Calculated properties

crystal, symmetry, system, lab value, functional, remark, result
Pd3Ni2GeSi4, Amm2, -, -, DFT (PBEsol), -, "near-Fermi-level density of states (DOS, window half-width ≈ 0.2 eV) 0.444 states/eV per atom"
Sr3Ga2SnGe, Imm2, -, -, r2SCAN meta-GGA, -, formation energy per atom -0.70 eV per atom
NbCo6Ti5, Cmmm, P = 4 GPa, -, r2SCAN meta-GGA, -, unit-cell parameter a 4.209 Å; unit-cell edge length b 12.64 Å; unit-cell edge length c 5.974 Å; crystal density 7.168 g/cm³; mean nearest-neighbour distance 2.558 Å; d_min(Co–first shell) 2.546 Å
PtIr3Al4, Im-3m, -, -, HSE06 hybrid DFT, -, theoretical energy band gap 0.00 eV
Co2Ni2SnSi, Pmc21, -, -, r2SCAN meta-GGA, -, "near-Fermi-level density of states (DOS, window half-width ≈ 0.4 eV) 0.516 states/eV per atom; spin polarization near the Fermi level -26.52 %; largest local spin magnetic moment μ_spin 1.262 Bohr magnetons"
C6H5NO3, P21/m, at 1 GPa, -, DFT-LDA, -, electron effective mass m* 2.20 m_0
Mg2SnHg2S5, R3m, -, -, OFR2, -, theoretical energy band gap 0.00 eV
AgZn2GaTe4, I-42m, -, -, SevenNet-0 (machine-learned potential), -, formation energy per atom -0.40 eV per atom
AlAsSiS, P3m1, -, -, rMGGAC, -, hole effective mass mh* harmonically averaged over directions 0.632 m_0; median optical transition energy 5.699 eV
C49 zirconium disilicide, -, -, "band gap 0 eV (metallic, no gap)", HSE06 hybrid DFT, -, theoretical energy band gap 0.00 eV
Hf2Pt3Cu3, Pmmm, -, -, MACE-MPA-0 (machine-learned potential), -, average volume per atom 15.3 A^3/atom
CaCrRh2, P4/mmm, P = 12 GPa, -, DFT (PBEsol), -, orbital moment of the most magnetic element 0.025 Bohr magnetons
LiHfIrGe, F-43m, -, -, WC, -, compression modulus 165 GPa
SiSe2, Ibam, -, "b = 9.68 Å (quoted from Pearson's Handbook, on the paper's own axes)", HSE06+D3, doubtful: two programs disagree under rev-vdW-DF2, unit-cell edge length b 10.44 Å
Pb2CdSnTe4, Cccm, "under uniaxial strain of +1.6% in the [100] direction, other dimensions fixed", -, PET-OMat-S (machine-learned potential), -, "E_strain 1.619 meV atom⁻¹; σ (uniaxial, tension positive) 0.957 GPa"
Cu2SnTe3, Imm2, "(010) biaxial strain, ε = +1.5%", -, r2SCAN meta-GGA, -, theoretical energy band gap 0.00 eV
TaMo3, Immm, -, -, r2SCAN+SOC, -, theoretical energy band gap 0.00 eV
TiSiO4 (titanium orthosilicate), F-43m, -, -, DFT (PBEsol), -, "νH 0.396; speed of sound (longitudinal, polycrystalline) 8.952 km/s; aggregate shear-wave velocity VS 3.710 km/s; θD from elastic constants 456.3 K"
LaCoNiGa5, C2/m, -, -, HSE12, -, theoretical energy band gap 0.00 eV
C2GeSi, R3m, P = 8 GPa, -, rev-vdW-DF2, -, average volume per atom 11.3 A^3/atom
KBiF6, R-3, -, -, N12, -, "second-order elastic constant C33 20.76 GPa; second-order elastic constant C44 5.36 GPa; νH 0.305; speed of sound (longitudinal, polycrystalline) 2.161 km/s; aggregate shear-wave velocity VS 1.145 km/s; θD from elastic constants 149.8 K"
PbO (plumbous oxide), Amm2, -, "PbO (litharge (α, tetragonal), P4/nmm): band gap 1.9 eV", GW (G0W0 from r2SCAN), -, theoretical energy band gap 1.95 eV
Ga5H9, I4mm, P = 1 GPa, -, rev-vdW-DF2, -, average volume per atom 14.6 A^3/atom
BaCo4O7, P63/m, -, -, HSE06 hybrid DFT, not the ground state, net magnetization 0.67 Bohr magnetons per atom